Computed values

With GGA-PBEsol, we obtain for Mg<sub>4</sub>TiN<sub>4</sub> (space group #215) (on the lattice of Mg4ZrN4) a frequency of the lowest Γ-point optical mode (negative values denote imaginary frequencies) of 167.2 cm^-1.

Calculations on CuAu-ordered InGaP<sub>2</sub> with PBE+D3(BJ) yield a frequency of the lowest Γ-point optical mode (negative values denote imaginary frequencies) of 76.81 cm^-1.

With GGA-PBEsol, we obtain for hcp rhenium (space group #194) (+0.75% biaxial strain in the (0001) plane) a frequency of the lowest Γ-point optical mode (negative values denote imaginary frequencies) of 88.49 cm^-1.

With DFT-LDA, we obtain for Ti2Ag (space group I4/mmm) a frequency of the lowest Γ-point optical mode (negative values denote imaginary frequencies) of 131.0 cm^-1.

Calculations on 2H-SiGe (+1.2% biaxial strain in the (0001) plane) with DFT-LDA yield a frequency of the lowest Γ-point optical mode (negative values denote imaginary frequencies) of 71.96 cm^-1.

With GGA-PBEsol, we obtain for NaInF<sub>4</sub> (space group #166) a frequency of the lowest Γ-point optical mode (negative values denote imaginary frequencies) of 112.8 cm^-1, a relative permittivity ε<sub>r</sub> (electronic contribution, averaged over directions) of 2.353, a n<sub>∞</sub> (orientational average) of 1.534 and a n<sub>e</sub> − n<sub>o</sub> of -0.020.

With r²SCAN, we obtain for CuLi<sub>2</sub>Sb (space group #225) (remark: doubtful) a frequency of the lowest Γ-point optical mode (negative values denote imaginary frequencies) of 42.25 cm^-1.

Calculations on TaWMo<sub>2</sub>S<sub>8</sub> (space group #25) with GFN1-xTB (tight binding) yield a frequency of the lowest Γ-point optical mode (negative values denote imaginary frequencies) of 21.39 cm^-1.

Calculations on SrCaPd<sub>4</sub>As<sub>4</sub> (space group #12) with SevenNet-0 (machine-learned potential) yield a frequency of the lowest Γ-point optical mode (negative values denote imaginary frequencies) of 17.93 cm^-1.

Calculations on InGaSe2 (space group R3m) with optB88-vdW yield a frequency of the lowest Γ-point optical mode (negative values denote imaginary frequencies) of 43.58 cm^-1.

Calculations on TiNb<sub>3</sub>Li<sub>4</sub> (space group #229) (-3% biaxial strain in the (111) plane, other dimensions held) with GGA-PBEsol yield a frequency of the lowest Γ-point optical mode (negative values denote imaginary frequencies) of 50.94 cm^-1.

Calculations on thallium hexafluorosilicate (space group #225) (-3% biaxial strain in the (111) plane) with GGA-PBEsol yield a frequency of the lowest Γ-point optical mode (negative values denote imaginary frequencies) of 42.64 cm^-1, a relative permittivity ε<sub>r</sub> (electronic contribution, averaged over directions) of 2.697, a n<sub>∞</sub> (orientational average) of 1.642 and a n<sub>e</sub> − n<sub>o</sub> of -0.005. Experimentally, unstrained Tl2SiF6 (Fm-3m) has a refractive index of 1.546 (powder, at 589 nm, grain immersion in white light).

Calculations on RbCuTe (space group #129) with GGA-PBEsol yield a frequency of the lowest Γ-point optical mode (negative values denote imaginary frequencies) of -39.26 cm^-1.

With GGA-PBEsol, we obtain for silver(II) oxide (space group #131) (+0.8% biaxial strain in the (001) plane) a frequency of the lowest Γ-point optical mode (negative values denote imaginary frequencies) of 120.1 cm^-1.

With r²SCAN, we obtain for a sheet of tungsten disulfide (+2% biaxial strain in its plane) a frequency of the lowest Γ-point optical mode (negative values denote imaginary frequencies) of 286.7 cm^-1.

With GGA-PBE, we obtain for Zn<sub>2</sub>SSe (space group #156) a frequency of the lowest Γ-point optical mode (negative values denote imaginary frequencies) of 62.38 cm^-1 and a relative permittivity ε<sub>r</sub> (electronic contribution, averaged over directions) of 6.495.